PbSi$_{5}$ (space group Fmm2, #42), at 2 GPa | PET-OMat-S (machine-learned potential) | volume: 23.9 Å³ per atom
NiSi$_{2}$P$_{3}$ (space group Imm2, #44), -1.5% uniaxial strain along [001] | vdW-DF-C09 | density of states within about 0.2 eV of the Fermi level: 0.246 states/eV per atom
Fe$_{3}$YBa$_{2}$O$_{8}$ (space group P4/mmm, #123) | PBEsol | volume: 12.1 Å³ per atom
Fe2Ga (space group P-3m1) | PBEsol | volume: 11.9 Å³ per atom
2H-NiSrO$_{3}$, -3% uniaxial strain along [1-100] | HISS (remark: doubtful) | electron effective mass: 1.24 electron masses
Rh5Al3 (space group Cmmm), -1% biaxial strain in the (010) plane | r2SCAN | lattice constant a: 6.310 Å | lattice constant b: 8.358 Å | lattice constant c: 4.053 Å | density: 9.252 g/cm³ | mean distance to the nearest neighbour: 2.543 Å | shortest distance from Rh to its first shell of neighbours: 2.477 Å
C15 Co$_{2}$Nb (space group Fd$\bar{3}$m, #227) | r2SCAN | volume: 12.4 Å³ per atom; vs observed: volume = 12.95 Å³/atom (diffraction)
ordered Al$_{0.75}$Ga$_{0.25}$O (space group C2, #5), +2% biaxial strain in the (001) plane | HSE06+BSE | binding energy of the lowest direct exciton: 0.675 eV | energy of the lowest bright exciton: 3.095 eV | onset of strong absorption (10 per μm): 2.929 eV | reflectance at 589 nm: 15.64 % | refractive index at 589 nm: 2.309